Computed values

PBEsol predicts that a (010)-oriented surface of Nb1 Sb2 (C2/m) (film thickness 3.6 Å) has a theoretical band gap of 0.00 eV.
WC gives a (110)-oriented surface of As1 Pd1 Se1 (P213) (film thickness 8.6 Å) a density of states within about 0.2 eV of the Fermi level of 0.427 states/eV per atom.
LDA (VWN) gives a (100)-oriented surface of Bi2 Pt1 (I4/mmm) (film thickness 8.5 Å) a density of states within about 0.2 eV of the Fermi level of 0.494 states/eV per atom.
PBEsol gives a (11-20)-oriented surface of Hg1 Se3 Te2 Zn4 (R3m) (film thickness 8.3 Å) a surface energy of 0.22 J/m2.
PBE predicts that a neutral Mo-on-Ru antisite in MoRu (P-6m2) (36-atom cell) has a mean outward shift of the defect site's first shell of neighbours of 0.021 Å and a largest shift of a host atom of 0.030 Å.
HSE06@PBE predicts that a (0001)-oriented surface of β-Si3N4 (P63/m) (film thickness 7.3 Å) has an ionization potential of 6.68 eV.
optB88-vdW gives a (11-20)-oriented surface of Cd1 Hg1 Te2 (P3m1) (film thickness 9.1 Å) a theoretical smallest direct gap of 1.421 eV.
rVV10 predicts that Bi1 S2 Se2 Ta1 (Cm) (remark: doubtful: it includes the strain energy of another functional's geometry) has a formation energy of -0.50 eV/atom.
SCAN gives a neutral B vacancy in AlB2-type VB2 (P6/mmm) (24-atom cell) a density of states within about 0.4 eV of the Fermi level of 0.358 states/eV per atom.
r²SCAN predicts that La1 O8 Sc1 Ta2 (I-4) has an electron effective mass of 3.08 m_e.
LDA gives Al2 As5 Ga2 In1 (Cm) a hole mass (harmonic mean over directions) of 0.126 m_e.
PBEsol gives a (110)-oriented surface of Ga1 Li1 Se2 (I-42d) (film thickness 10.4 Å) a surface energy of 0.46 J/m2.
PBE predicts that a (100)-oriented surface of As2 Ba1 Co1 Ni1 (I-4m2) (film thickness 6.1 Å) has a density of states within about 0.2 eV of the Fermi level of 0.546 states/eV per atom and a largest spin moment on one atom of 0.005 μB.
Experimentally, bulk CuAlSe2 (I-42d) has a band gap of 2.61 eV (diffuse reflectance). HSE03 gives a (110)-oriented surface of chalcopyrite CuAlSe2 (film thickness 7.9 Å) a theoretical band gap of 2.13 eV.
r²SCAN gives a (10-10)-oriented surface of C3 Hf2 Ta1 (P-3m1) (film thickness 11.1 Å) a work function of 3.81 eV.
PBEsol predicts that Al1 Co2 Cu2 (Imm2) has a formation energy of -0.09 eV/atom.
r²SCAN+D3(BJ) gives a sheet of HfSn3S8 (P-3m1) (1 layer) a mean distance to the nearest neighbour of 2.565 Å, a height between the outermost atoms of 2.928 Å and a lattice constant a of 7.320 Å.
PBEsol gives In1 O4 Sc1 Zn1 (R3m) a hole mass (harmonic mean over directions) of 1.955 m_e.
PBE gives a Bi_{S} center in Au1 Li1 S1 (Fddd) (substituted fraction x = 1/8) a lattice constant a of 9.196 Å, a lattice constant b of 9.540 Å, a lattice constant c of 11.08 Å, a mean distance from the doped site to its 6 nearest neighbours of 2.875 Å and a change in volume per atom of 4.355 %.
PBEsol gives Cd1 Se2 Zn1 (P63mc) (-1.5% biaxial strain in the (0001) plane, indexed on the ordered cell) a lattice constant a of 4.068 Å and a lattice constant c of 13.82 Å.
PBE+D3 predicts that a F_{i}^{0} center in rutile MgF2 (P42/mnm) ((001) biaxial strain ε = -2.4%, 24-atom cell, Mg-rich limit) (remark: doubtful: it includes the strain energy of another functional's geometry) has a formation energy of 6.86 eV.
r²SCAN+rVV10 predicts that Ti2SiGe (C2/m) has a density of states within about 0.4 eV of the Fermi level of 0.569 states/eV per atom.
r²SCAN predicts that Sn substituting for Sb (next to 1 Ga and 3 In) in In2GaAsSb2 (P3m1) (1 in 8) has a substitution energy of 0.80 eV.
rev-vdW-DF2 gives FeB-type TiSi a density of states within about 0.2 eV of the Fermi level of 0.317 states/eV per atom.
In the lab, VPt3 (phase not stated) shows an ordered moment of 1 μB (for V, 1.7 K, atomically ordered). PBE predicts that L12 VPt3 has a density of states within about 0.2 eV of the Fermi level of 1.136 states/eV per atom, a mean Fermi velocity of 2.520 10⁵ m/s, a spin polarisation near the Fermi level of 72.83 % and a largest spin moment on one atom of 1.391 μB.
RPBE gives the (001) surface of PtNi3 (C2/c) (7.3 Å film) (remark: doubtful: it includes the strain energy of another functional's geometry) a surface energy of 1.79 J/m2.
PBEsol gives Nb1 O5 Ta1 (Pm) (+2.4% biaxial strain in the (001) plane, indexed on the ordered cell) a lattice constant a of 3.931 Å, a lattice constant b of 3.945 Å and a lattice constant c of 6.707 Å.
r²SCAN predicts that an Al_{Sc}^{0} center (site 2 of 2) in Al1 In1 N4 Sc2 (P2/m) (supercell size: 32 atoms) has a mean outward shift of the defect site's first shell of neighbours of -0.088 Å and a largest shift of a host atom of 0.101 Å.
PET-OMat-S (machine-learned potential) gives Al1 As1 Ga1 N1 (R3m) a formation energy of -0.34 eV/atom.
PBE+D3(BJ) gives a free-standing 2D crystal of Cl2 In1 Te2 Y1 (Pc) (1L nanosheet) a cleavage energy of 0.21 J/m2.
PBE gives the (001) surface of LiInO2 (I41/amd) (9.3 Å film) an ionization potential of 5.21 eV.
r²SCAN predicts that Ce1 Cu2 Ge2 (I4/mmm) (remark: doubtful) has a density of states within about 0.2 eV of the Fermi level of 1.196 states/eV per atom and a spin polarisation near the Fermi level of 78.25 %.